DFT results

| Formula | Space group | System | Method | Remark | Result | experimental value |
|---|---|---|---|---|---|---|
| Pt2InTe3 | P-3m1, No. 164 | - | r²SCAN+rVV10 | - | density 9.91 g/cm³; energy above competing phases 1 meV/atom; cohesive energy 4.22 eV/atom; states at Fermi level 0.26 per eV per atom | - |
| BiTeBr | P3m1, No. 156 | - | r²SCAN+rVV10 | - | lattice thermal conductivity along a at 300 K by the Boltzmann equation in r2SCAN 3.02 W/(m K); lattice thermal conductivity along b at 300 K by the Boltzmann equation in r2SCAN 3.02 W/(m K); lattice thermal conductivity along c at 300 K by the Boltzmann equation in r2SCAN 0.80 W/(m K); free path beyond which half of the heat is carried at 300 K by the Boltzmann equation in r2SCAN 19.9 nm; mean lattice thermal conductivity with one isotope of each element at 300 K by the Boltzmann equation in r2SCAN 2.29 W/(m K); share of the heat-carrying phonons' scattering that is by four-phonon collisions at 300 K by the Boltzmann equation in r2SCAN 11.0 % | thermal conductivity 1.3 W/(m K) (295 K, less the electrons' part, experimental lattice part) |
| Cu3CdSi4O12 | Im-3, No. 204 | - | r²SCAN+U | - | bulk modulus 282 GPa | - |
| Ga4Ge3O12 | C2/m, No. 12 | (2 0 1)-oriented surface | r2SCAN | - | surface energy 1.12 J/m² | - |
| ordered Hg0.2Cd0.8Te | R3m, No. 160 | - | r²SCAN+rVV10 | - | shear modulus 14 GPa; Young's modulus 37 GPa | - |
| V3BN | P-3m1, No. 164 | - | r2SCAN | - | volume 10.1 Å³ per atom | - |
| Rb6ZnTl6Sn6 | R-3, No. 148 | - | r2SCAN | - | computed band gap 0.55 eV | - |
| SrSnN2 | R-3m | - | r²SCAN+rVV10 | - | density 6.79 g/cm³; energy above competing phases 56 meV/atom; cohesive energy 4.24 eV/atom | - |
| BaWON2 | Pna21 | (011) surface | r2SCAN | may be polar | surface energy 1.69 J/m² | - |
| Nb2RuS6 | Cm, No. 8 | - | r2SCAN | - | volume 19.7 Å³ per atom | - |
| Mg6BeB2 | P31m, No. 157 | - | PBEsol | - | net magnetic moment 0.00 μB per atom | - |
| MoB | Pnma, No. 62 | - | r2SCAN | - | net magnetic moment 0.00 μB per atom | - |
| ordered SnTe0.5Se0.5 | P2_1/m, No. 11 | - | HSE06 | - | computed band gap 0.96 eV | - |
| MoO3 | R3, No. 146 | (11-20)-oriented surface | r2SCAN | - | surface energy 0.58 J/m² | - |
| La2ScAlO6 | P21/c | - | HSE06 | - | formation energy -3.54 eV per atom | - |
| face-centered cubic Au | - | - | r2SCAN | - | volume 17.5 Å³ per atom | volume 16.88 Å³/atom (293 K, diffraction) |